According to PBE+rVV10L, Cd1 Te2 Zn1 (R3m) ((0001) biaxial strain, ε = +2%) has a theoretical minimum direct band gap of 0.577 eV.
At the PET-OMat-S (machine-learned potential) level, Al2 C1 N1 Zr4 (P-3m1) shows a V/N of 17.0 Å³ per atom.
According to revPBE, a 2D sheet of Mo1 Te2 has an electron affinity (EA) of 3.74 eV.
At the r2SCAN meta-GGA level, Au1 Ir1 (Pm-3m) shows a formation energy per atom of 0.64 eV per atom.
At the WC level, Co5 Ni1 (P2/m) ((001) biaxial strain, ε = -1.5%) shows a magnetic moment of 1.44 μ_B/atom.
At the GGA-PBE level, O8 Ti1 V1 W2 (Pmmm) ([010], [001] shear strain component = +1.8%) shows a near-Fermi-level density of states (DOS, window half-width ≈ 0.4 eV) of 0.646 states/eV per atom and a strain-induced change in total energy of 2.974 meV atom⁻¹.
According to PET-MAD-S 1.6 (machine-learned potential), Ag1 Au1 Pd6 Sn4 (P-3m1) (under 6 GPa) has a V/N of 16.6 Å³ per atom.
At the GGA-PBE level, wurtzite AlN shows a V/N of 10.6 Å³ per atom. Experimentally, it has a volume of 10.43 Å³/atom (diffraction).
According to PET-OMat-S (machine-learned potential), Au1 Zr2 (I4/mmm) has a lowest optical phonon frequency at Γ (imaginary shown as negative) of 80.30 1/cm.
At the GGA-PBEsol level, Al2O3 (R-3) (+2% uniaxial strain along [0001], other dimensions held) (remark: without LO-TO splitting) shows a highest Γ-point phonon frequency of 710 1/cm. When unstrained Al2O3 (corundum, R-3c) is measured, the highest zone-centre phonon is 751 cm⁻¹ (ceramic, Raman backscattering).
At the PET-OMat-S (machine-learned potential) level, HfCoNiSi2 (I-4m2) (remark: without LO-TO splitting) shows a highest Γ-point phonon frequency of 508 1/cm.
According to HSE06@PBE, a 2D sheet of Ga1 Se1 (ε = +1% along the shortest lattice translation, zero transverse strain) has an electron affinity (EA) of 3.79 eV.
At the rev-vdW-DF2 level, Ge4 S1 Se3 (Pm) (under 1 GPa) shows a longest center-to-vertex distance in the Ge coordination polyhedron of 2.600 Å and a change in cell volume of -3.109 %.
According to HSE06 hybrid DFT, As2 Ga1 In1 (P3m1) has a theoretical energy gap of 0.44 eV. In the lab, Ga0.5In0.5As (alloy) shows a band gap of 0.8 eV (polycrystal, 100 K, direct, n = 5e16 to 2.5e18 cm-3, photoconductivity).
At the PET-MAD-S 1.6 (machine-learned potential) level, Mo1 Nb1 Si6 W1 (Fmm2) shows a G_VRH of 157.9 GPa, a Hill-averaged Young's modulus of 366.8 GPa, a Poisson's ratio ν_H in the Hill approximation of 0.161, a longitudinal sound speed in the polycrystalline material of 7.317 km/s, a transverse elastic wave velocity in the polycrystal of 4.650 km/s and a Debye temperature from elastic wave velocities of 636.6 K.
According to DFT-LDA, Al1 B7 N7 P1 (Imm2) (remark: doubtful) has a near-Fermi-level density of states (DOS, window half-width ≈ 0.4 eV) of 0.051 states/eV per atom.